Computed values

[SCAN] InSb-I (remark: without LO-TO splitting): top zone-centre optical mode = 155 cm-1 [lab value: highest zone-centre phonon = 180 cm⁻¹ (zinc blende, Raman spectroscopy)]
[MACE-MPA-0 (machine-learned potential)] Sr2SnPbO6 (P4/mmm) (remark: without LO-TO splitting): top zone-centre optical mode = 678 cm-1
[Tersoff (force field)] 4H-Ge (P63/mmc, no. 194), ε_biax = +2% in the (0001) plane (remark: without LO-TO splitting): top zone-centre optical mode = 323 cm-1 [lab value: unstrained Ge (diamond, Fd-3m): highest zone-centre phonon = 300.7 cm⁻¹ (single crystal, 298 K, Raman scattering)]
[vdW-DF] AgO4I (I-42m, no. 121), ε_biax = -2% in the (001) plane (remark: without LO-TO splitting): top zone-centre optical mode = 650 cm-1
[DFT-PBE] HfGeO4 (Cmmm), on the lattice of TiGeO4 (remark: without LO-TO splitting): top zone-centre optical mode = 888 cm-1
[PET-OMat-S (machine-learned potential)] HfCo2 (Fd-3m, no. 227), in the unit cell of TiCo2 (remark: without LO-TO splitting): top zone-centre optical mode = 384 cm-1
[DFT-PBE] tr3-CaSi2 (remark: without LO-TO splitting): top zone-centre optical mode = 415 cm-1 [lab value: CaSi2 (layered Zintl phase, R-3m): highest zone-centre phonon = 415 cm⁻¹ (powder, Raman spectroscopy)]
[SevenNet-l3i5+D3(BJ) (machine-learned potential)] GdOBr (P4/nmm, no. 129), ε_biax = -1% in the (001) plane (remark: without LO-TO splitting): top zone-centre optical mode = 501 cm-1
[DFT-PBEsol] L12 Pd3Au (remark: without LO-TO splitting): top zone-centre optical mode = 211 cm-1
[PET-MAD-S 1.6 (machine-learned potential)] Na2AuSn (F-43m) (remark: without LO-TO splitting): top zone-centre optical mode = 207 cm-1
[PET-OMat-S (machine-learned potential)] NbTiSi4 (F222, no. 22) (remark: without LO-TO splitting): top zone-centre optical mode = 415 cm-1
[DFT-PBEsol] GaAl2As2Sb (Imm2, no. 44) (remark: without LO-TO splitting): top zone-centre optical mode = 347 cm-1